Simulation summary

Calculations on SrWN3 (P1) with HSE06 hybrid DFT yield a calculated energy band gap of 2.02 eV.

With r2SCAN meta-GGA, we obtain for Co2AlGe2 (P-3m1) a shear modulus of elasticity of 74 GPa and a Young's modulus of 192 GPa.

With r2SCAN meta-GGA, we obtain for V2FeGe (Ama2) a ΔH_f of -0.25 eV per atom.

With r2SCAN+rVV10, we obtain for ferroelectric perovskite cadmium titanate (Pna21) a ΔH_f of -2.58 eV per atom. Measurements on CdTiO3 (R-3) find a formation enthalpy of -1231 kJ/mol, or -2.551 eV/atom (298 K, Barin's thermochemical tables).